Computed values

crystal & symmetry & case & theory & V/N [Å³/atom] & expt. \\
\hline
monoclinic IrPtNi$_2$Si$_4$ & Pm & -0.5% [001] uniaxial strain & DFT-PBEsol & 13.3 & - \\
monoclinic Ga$_3$AlP$_3$As & Cm & +1.5% (010) biaxial strain & GFN1-xTB (tight binding) & 22.9 & - \\
monoclinic NbWMo$_2$S$_8$ & Cm & -1.2% [010] uniaxial strain & GFN1-xTB (tight binding) & 16.8 & - \\
monoclinic ScRh$_6$C$_2$S$_2$ & Pm & +2% (100) biaxial strain & PET-OMat-S (machine-learned potential) & 14.0 & - \\
rhombohedral Cs$_2$MgS$_2$O$_6$ & R$\bar{3}$m & - & DFT-PBEsol & 16.6 & - \\
bcc Fe & Im-3m & - & DFT-r2SCAN & 11.7 & volume = 11.64 Å³/atom (10 K, diffraction) \\
orthorhombic CoPt$_2$Fe & Pmmm & - & DFT-PBE & 13.8 & - \\
hexagonal GaP & - & +4.5% (11$\bar{2}$0) biaxial strain & PET-MAD-S 1.6 (machine-learned potential) & 21.7 & unstrained GaP (F-43m): volume = 20.24 Å³/atom (diffraction) \\